Simulation summary

wolframite-type NiMoO4 (space group P2/c) by LDA → net spin moment 0.3 μB/atom
CsOsF6 (space group R-3m), +1% axial strain in the [1-100] direction by HSE06 → net spin moment 0.4 μB/atom
Fe6Ga2N (space group P4/mmm), +0.8% biaxial strain in the (001) plane by HSE06 → net spin moment 1.7 μB/atom
PtCo5Al6 (space group Cmmm), on the lattice of PtRu5Al6 by r2SCAN → net spin moment 0.3 μB/atom
MnPtO4 (space group C2/m) by PBE0 → net spin moment 0.5 μB/atom
L12 Fe3Ga, -0.75% axial strain in the [111] direction by LDA (VWN) → net spin moment 1.7 μB/atom
Mo4MnGaSe8 (space group F-43m), (111) biaxial strain, ε = -1% by HSE06 → net spin moment 0.3 μB/atom
YCrO3 (space group Pnma), +1.6% uniaxial strain along [100] by r2SCAN (remark: not the ground state) → net spin moment 0.6 μB/atom
ZnGd3O (space group R-3m), on the lattice of MgGd3O by LDA+U+SOC → net spin moment 0.0 μB/atom
MgV2O5 (space group Cmcm), +2.25% [001]/[100] shear strain by HSE06 → net spin moment 0.2 μB/atom
Np2Rh2In (space group P4/mbm) by optPBE-vdW → net spin moment 1.4 μB/atom
fergusonite GdTaO4 (space group C2/c) by PBEsol → net spin moment 1.2 μB/atom; vs measured: saturation moment per atom = 1.147 μB (powder, saturating magnetisation at 2 K and 9 T)
NiTaF6 (space group Fm-3m) by r2SCAN → net spin moment 0.3 μB/atom
Ta4CrMn3 (space group P4/mmm) by vdW-DF-C09 → net spin moment 0.0 μB/atom
CuCl2 (space group P21/c) by PBEsol+SOC → net spin moment 0.3 μB/atom
CoNi3Se4 (space group P-43m) by HSE06 (remark: doubtful) → net spin moment 0.1 μB/atom